Computed values

- ordered ZnS0.5Se0.5(11-20) surface (R3m), 3.9 Å thin film: PBE0@PBE ionization potential 7.07 eV
- Te3MoO12 (P4/mmm): GGA-PBEsol (remark: doubtful) density of states within about 0.4 eV of the Fermi level 0.113 states/eV per atom
- GeSi6 (Cm), neutral Si vacancy (site 1 of 12), 42-atom cell: DFT-LDA largest spin moment on one atom 0.001 μB
- low quartz (silicon dioxide), (0001) surface plane, 5.4 Å thin film: MACE-MPA-0+D3(BJ) (machine-learned potential) surface energy 2.41 J/m2 [lab value: SiO2 (quartz, P3121): mean surface energy 0.78 J/m² (powder)]
- CaB6 (calcium boride) (Pm-3m): GGA-PBE volume 10.2 Å³/atom [lab value: volume 10.21 Å³/atom (diffraction)]
- ScIn2N3 (Cmc21): GGA-PBE density 5.646 g/cm³, mean distance to the nearest neighbour 2.142 Å, lattice constant a 3.570 Å, lattice constant b 18.43 Å, lattice constant c 5.661 Å, mean distance from Sc to its 4 nearest neighbours 2.114 Å
- InGaSe2 (Cm): r2SCAN meta-GGA hole mass (harmonic mean over directions) 0.213 m_e
- Hf4TiCrC2N4 (Amm2): r2SCAN meta-GGA (remark: doubtful: it includes the strain energy of another functional's geometry) formation energy -1.53 eV/atom
- Nb2VTaHf4N8 (Fmm2): DFT-LDA density of states within about 0.4 eV of the Fermi level 0.365 states/eV per atom
- ordered Mo0.75W0.25S1.25Se0.75 (P3m1), neutral tungsten on the molybdenum site (W(Mo)) (site 3 of 3), 36-atom cell, chemical potentials of the pure elements: SCAN (remark: doubtful: it includes the strain energy of another functional's geometry) formation energy 0.41 eV
- Mg3Cd3Zn6Se4S8 (Cm): GGA-PBEsol hole mass (harmonic mean over directions) 0.455 m_e, energy of mixing from MgCdZn2S4 and MgCdZn2Se4 in the P3m1 structure 2.782 meV/atom
- ordered Zr0.5Ti0.5Si (Pmn21), zirconium-site hafnium (Hf(Zr)), Hf doping level: 12.5%: GGA-PBE density of states within about 0.4 eV of the Fermi level 0.382 states/eV per atom
- FeNiAs4 (R-3m), P substituting for As (4-fold site), 1 in 16: GGA-PBEsol lattice constant a 4.082 Å, lattice constant c 19.28 Å, mean distance from the doped site to its 4 nearest neighbours 2.391 Å, change in volume per atom -0.989 %
- Zn3P2 (trizinc diphosphide) (Ia-3), phosphorus-site tin (Sn(P)) (site 1 of 2), 1 of 16 replaced: r2SCAN meta-GGA lattice constant a 11.42 Å, mean distance from the doped site to its 6 nearest neighbours 2.652 Å, change in volume per atom 2.153 %
- ordered W0.5Mo0.5SSe (Cm), two-dimensional crystal, 2L: GGA-PBE (remark: doubtful) electron affinity 4.07 eV
- Cd4SSeTe2 (R3m): HSE06 hybrid DFT calculated smallest direct gap 0.911 eV
- CuAlSiSe4 (I-4), neutral Se-on-Si antisite, 35-atom cell, from the pure elements: GGA-PBEsol (remark: doubtful: it includes the strain energy of another functional's geometry) formation energy 2.37 eV
- Na3PS4 (sodium tetrathiophosphate), (001)-oriented slab, ca. 14 Å thick, in the ordered crystal's own setting, outermost S sites occupied by O: HSE06@PBE ionization potential 5.60 eV
- fluorite-type CoSi2 (Fm-3m), Bi substituting for Si, 1 in 16: SevenNet-0 (machine-learned potential) substitution energy 2.41 eV
- TiTa2C3(001) surface (Immm), 18.7 Å thin film: DFT-LDA work function 4.34 eV
- A15 GaNb3: r2SCAN meta-GGA density 8.422 g/cm³, mean distance to the nearest neighbour 2.656 Å, lattice constant a 5.160 Å, mean distance from Ga to its 12 nearest neighbours 2.885 Å [lab value: a = 5.165 Å (A15)]
- orthorhombic perovskite potassium niobium oxide: GGA-PBEsol lattice constant a 3.963 Å, lattice constant b 5.681 Å, lattice constant c 5.698 Å [lab value: a = 4.007 Å (perovskite, on the paper's own axes)]
- W7Mo (C2/m), Ta substituting for W (site 3 of 4), 1 in 21: LAK density of states within about 0.4 eV of the Fermi level 0.377 states/eV per atom
- Zr2HfN3 (P-3m1), zirconium-site tantalum (Ta(Zr)), 1 of 8 replaced: r2SCAN meta-GGA lattice constant a 3.213 Å, lattice constant c 7.888 Å, mean distance from the doped site to its 6 nearest neighbours 2.255 Å, change in volume per atom -1.120 %
- Bi (elemental bismuth), (11-20)-oriented slab, ≈14 Å thick, Bi → Ge substitution at the outermost Bi sites: r2SCAN meta-GGA (remark: doubtful) density of states within about 0.2 eV of the Fermi level 0.216 states/eV per atom
- zinc blende boron monophosphide(110) surface (F-43m), 14.4 Å thin film: revPBE electron affinity 5.03 eV
- BiSbSeTe2 (R3m), sheet, 3 layers: PET-OMat-S+D3(BJ) (machine-learned potential) cleavage energy 0.41 J/m2
- In (indium metal), (111)-oriented slab, ≈9 Å thick, In → W substitution at the outermost In sites: revPBE density of states within about 0.2 eV of the Fermi level 1.326 states/eV per atom
- Pb7La3(100) surface (Cmmm), 4.8 Å thin film: GGA-PBE (remark: doubtful) density of states within about 0.2 eV of the Fermi level 0.923 states/eV per atom
- LiBiO3 (lithium bismuthate) (R-3c): HSE06@PBE calculated band gap 1.69 eV [lab value: LiBiO3 (Pccn): optical gap 1.8 eV (diffuse reflectance)]
- Hf3Ge2(100) surface (P4/mbm), 14.2 Å thin film: GGA-PBEsol mean distance to the nearest neighbour 2.688 Å, distance between the film's outermost nuclei 12.78 Å, shortest distance between two atoms 2.606 Å
- zinc-blende CuCl (F-43m), (110) surface, 11.5 Å film: DFT-LDA (remark: doubtful: the cells may differ in a second way, such as a distortion that only some of them made, so their differences needn't come from the stated change) ionization potential 5.67 eV